Calculated properties

Ga4AlAs5 in I-4 / PBEsol / volume: 23.0 Å³/atom
CdYRbN₂ in P222, No. 16, -1.2% biaxial strain in the (100) plane / PET-OMAD-S (machine-learned potential) / volume: 23.4 Å³/atom
Ni₅Fe₃ in Pmm2, No. 25 / PBE / volume: 11.3 Å³/atom
NaFeN in P63mc, +0.5% biaxial strain in the (10-10) plane / PBEsol / volume: 12.5 Å³/atom
GeSSe in P3m1 / PBE+D3 / volume: 21.6 Å³/atom
MoCoSr₂O₆ in Fm3̄m, No. 225, at 2 GPa / PBEsol (remark: doubtful) / volume: 11.8 Å³/atom
Cu₄RbS₃ in P4/mmm, No. 123 / PBE / volume: 18.6 Å³/atom
A15 Ta₃Si / PET-OMat-S (machine-learned potential) / volume: 16.9 Å³/atom
TaTiGe₂ in Cmmm, No. 65, at 5 GPa / r2SCAN / volume: 15.8 Å³/atom
TiSi2O6 in C222, +1% uniaxial strain along [100] / PBEsol / volume: 15.8 Å³/atom
ordered In₀.₅Al₀.₅P in P4̄m2, No. 115 / SevenNet-0 (machine-learned potential) / volume: 23.5 Å³/atom
Al₂LuLaO₆ in I4̄2m, No. 121 / SevenNet-l3i5 (machine-learned potential) / volume: 10.6 Å³/atom
W₃Ta₃C₅ in Cm, No. 8 / r2SCAN / volume: 11.4 Å³/atom
hexagonal GaN / r2SCAN / volume: 11.7 Å³/atom; vs experiment: volume = 11.52 Å³/atom (diffraction)
Cu₁₁Ag₃Co₂ in P3m1, No. 156, -0.8% uniaxial strain along [0001] / LDA / volume: 11.9 Å³/atom
MnP-type GeNi / PBEsol / volume: 13.1 Å³/atom; vs experiment: volume = 13.40 Å³/atom (diffraction)
TiSiC₂ in P6₃mc, No. 186, -4.5% uniaxial strain along [1-100] / PBE / volume: 11.6 Å³/atom
HgSnSeTe in Pmm2, No. 25 / PBEsol / volume: 27.4 Å³/atom
alpha-AlF₃, at 6 GPa / PET-OMAD-S+D3(BJ) (machine-learned potential) / volume: 9.5 Å³/atom; vs experiment: AlF3 (R-3c) at ambient pressure: volume = 10.90 Å³/atom (diffraction)
TiZrCN in P4/mmm, +3% uniaxial strain along [100] / PBEsol / volume: 11.3 Å³/atom
TaSe₂ in C2/m, No. 12 / optB88-vdW / volume: 22.9 Å³/atom; vs experiment: TaSe2 (P63/mmc): volume = 21.75 Å³/atom (diffraction)
alpha-PbO2-type SnO₂ in Pbcn, No. 60 / rigid-ion Morse (force field) / volume: 11.8 Å³/atom; vs experiment: SnO2 (P42/mnm): volume = 11.91 Å³/atom (diffraction)
PbHfO2S in P4/mmm, at 6 GPa / r2SCAN / volume: 16.7 Å³/atom
ZnSiPAs in P3m1, No. 156 / PET-OMAD-S (machine-learned potential) / volume: 20.3 Å³/atom